First-principles data

GGA-PBEsol gives CuGaCl<sub>4</sub> (space group I-4) a V/N of 25.2 Å³/atom. Experiment gives CuGaCl4 (P-42c) a volume of 24.90 Å³/atom (288 K, diffraction). GGA-PBEsol predicts that Cd<sub>3</sub>Mg<sub>2</sub>S<sub>4</sub>Se (space group R3m) (remark: doubtful) has a static dielectric constant of 8.7. HSE predicts that ordered BaS<sub>0.5</sub>Te<sub>0.5</sub> (space group P4/mmm) has a lowest q = 0 optical phonon frequency ν<sub>opt</sub> (minus sign if imaginary) of 42.64 cm-1. r²SCAN gives V<sub>4</sub>NiGaC<sub>2</sub> (space group P-6m2) a formation energy per atom of -0.50 eV/atom. HSE gives NaSrInF6 (space group P312) a calculated E<sub>g</sub> (direct) of 7.868 eV. r²SCAN+D3(BJ)-ATM predicts that α-CO (space group P213) has a calculated energy gap of 6.59 eV. SevenNet-0 (machine-learned potential) predicts that AlGa<sub>2</sub>SbO<sub>7</sub> (space group Cm) has a lowest q = 0 optical phonon frequency ν<sub>opt</sub> (minus sign if imaginary) of 14.09 cm-1. DFT-LDA gives ZnHg3TeSe3 (space group Cm) a V/N of 27.7 Å³/atom. MACE-MPA-0 (machine-learned potential) gives In<sub>2</sub>GaAl<sub>2</sub>P<sub>3</sub>Sb<sub>2</sub> (space group Cm) a polycrystalline shear modulus in the Voigt-Reuss-Hill approximation of 29.43 GPa, a VRH-averaged elastic modulus E of 76.86 GPa, a highest zone-center phonon frequency of the computed cell of 401.4 cm-1, a mixing energy relative to Ga<sub>3</sub>Al<sub>2</sub>P<sub>3</sub>Sb<sub>2</sub> and In<sub>3</sub>Al<sub>2</sub>P<sub>3</sub>Sb<sub>2</sub> in the Imm2 structure of -3.257 meV atom⁻¹, a ν<sub>VRH</sub> of 0.306 and a hardness (Vickers, empirical estimate) of 4.443 GPa. r²SCAN+D4 predicts that BeCd<sub>3</sub>TeS<sub>3</sub> (space group R3m) (lattice fixed to that of BeHg<sub>3</sub>TeS<sub>3</sub>) has a calculated E<sub>g</sub> (direct) of 1.511 eV. optPBE-vdW gives Cd<sub>2</sub>Mg<sub>3</sub>STe<sub>4</sub> (space group R3m) a m<sub>e</sub>* of 0.19 m0. r²SCAN gives AlB<sub>2</sub>N<sub>3</sub> (space group Imm2) (-0.5% uniaxial deformation along [010]) a V/N of 7.2 Å³/atom.